When a freestanding sheet of MoSe$_{2}$ (2L, θ = 180°, Se atop Se) is calculated with GLLB-SC, the theoretical VBM–CBM gap is 2.1 eV.
When CdMgSi$_{2}$As$_{2}$P$_{2}$ in C2 (1:1 superlattice) is calculated with WC, the theoretical VBM–CBM gap is 1.3 eV.
When a freestanding sheet of TaSSe (2L, parallel, top-layer Se over bottom-layer Ta) is calculated with DFT (LDA), the theoretical VBM–CBM gap is 0.0 eV.
When LiNaIn$_{2}$O$_{2}$ in P4/mmm (1:1 superlattice) is calculated with DFT-PBEsol, the theoretical VBM–CBM gap is 0.0 eV.
We ran DFT-PBE on LaKSb in Imm2 and found that its theoretical VBM–CBM gap is 0.0 eV.
When Al$_{2}$In$_{2}$AsP$_{2}$Sb in Pm is calculated with PBE+D3(BJ), the theoretical VBM–CBM gap is 0.4 eV.
We ran HSE06@PBE on YOCl in P4/nmm and found that its theoretical VBM–CBM gap is 6.4 eV.
When NbTaLi$_{2}$O$_{6}$ in R3 is calculated with WC, the theoretical VBM–CBM gap is 3.5 eV.
We ran HSE06@PBE on InMgSiN3 in Cc and found that its theoretical VBM–CBM gap is 3.3 eV.
We ran SCAN on W$_{2}$Ta$_{2}$CN in P2/m and found that its theoretical VBM–CBM gap is 0.0 eV.
When ordered Cd$_{0.5}$Hg$_{0.5}$O in P4/mmm (1:1 superlattice) is calculated with DFT-PBEsol, the theoretical VBM–CBM gap is 0.0 eV.
When chalcopyrite-type ZnGeP$_{2}$ is calculated with HSE06@PBE, the theoretical VBM–CBM gap is 1.9 eV. Measurements on it find a band gap of 2.2 eV (chalcopyrite, 298 K).
We ran DFT (LDA) on a freestanding sheet of GeSb$_{2}$S$_{4}$ (two monolayers stacked with a 180° twist, sulfur above antimony) and found that its theoretical VBM–CBM gap is 0.0 eV.
We ran PBE0 on SnCsCl$_{2}$Br perovskite in P4/mmm and found that its theoretical VBM–CBM gap is 1.8 eV. As measured, SnCsCl2Br (alloy, Pm-3m) has a band gap of 2.42 eV (diffuse reflectance).
We ran rSCAN on NiPdSTe in P3m1 and found that its theoretical VBM–CBM gap is 0.0 eV.
We ran DFT-PBEsol on a freestanding sheet of B$_{2}$CTe and found that its theoretical VBM–CBM gap is 0.0 eV.
When a freestanding sheet of SnSb$_{2}$Se$_{2}$Te$_{2}$ (2L, parallel, top-layer Te over bottom-layer Sn) is calculated with HSE06@PBE (remark: doubtful: the gap is so narrow that the bands may be crossed or inverted), the theoretical VBM–CBM gap is 0.1 eV.
When a freestanding sheet of CaCl$_{2}$ (parallel-stacked bilayer, Cl on top of Cl) is calculated with HSE06@PBE, the theoretical VBM–CBM gap is 7.3 eV.
When PdPtSi$_{2}$ in Pmc2$_{1}$ is calculated with optB88-vdW, the theoretical VBM–CBM gap is 0.0 eV.
We ran DFT (r2SCAN) on AgLiF$_{2}$ in P6$_{3}$/mmc and found that its theoretical VBM–CBM gap is 2.2 eV.
When a sheet of InS is calculated with HSE06@PBE, the theoretical VBM–CBM gap is 2.7 eV.
When Sn$_{2}$ZnMgSe$_{4}$ in Pm (2:2 superlattice) is calculated with HSE06@PBE, the theoretical VBM–CBM gap is 0.9 eV.
We ran DFT (r2SCAN) on Sn$_{2}$Cs$_{2}$IBr$_{4}$Cl in P4/mmm (2:2 superlattice) and found that its theoretical VBM–CBM gap is 0.8 eV.
We ran DFT-PBE on a freestanding sheet of GeBi$_{2}$Te$_{4}$ (parallel-stacked bilayer, Te on top of Te) and found that its theoretical VBM–CBM gap is 1.0 eV.
When rocksalt NaCl in Fm$\bar{3}$m is calculated with DFT-PBEsol, the theoretical VBM–CBM gap is 5.0 eV. In the lab, it shows a band gap of 8.5 eV.
We ran hybrid DFT (HSE06) on Ti$_{2}$ZrHfO$_{8}$ in P2 (1:1 superlattice) and found that its theoretical VBM–CBM gap is 4.4 eV.
When Pb$_{2}$Sn$_{2}$SSe$_{3}$ in Pm (4:4 superlattice) is calculated with DFT (LDA), the theoretical VBM–CBM gap is 0.4 eV.
We ran DFT-PBE on AlGaPSb in Pm (2 + 2 superlattice) and found that its theoretical VBM–CBM gap is 0.0 eV.
We ran DFT-PBE on NiCoFe in I4mm and found that its theoretical VBM–CBM gap is 0.0 eV.
We ran PW91 on ordered Mo$_{0.5}$W$_{0.5}$N in P$\bar{3}$m1 (1:1 superlattice) and found that its theoretical VBM–CBM gap is 0.0 eV.
When ordered WSe$_{1.5}$Te$_{0.5}$ in P3m1 is calculated with HSE06@PBE, the theoretical VBM–CBM gap is 1.1 eV.
When a sheet of Bi2SeTe2 (two layers, turned 180°, Te over Te) is calculated with HSE06@PBE, the theoretical VBM–CBM gap is 1.0 eV.